DFT results

vdW-DF-cx gives Ta₃Sb in Pm-3n an average volume per atom of 18 Å^3/atom. In the lab, it shows a volume of 18.24 Å³/atom (diffraction).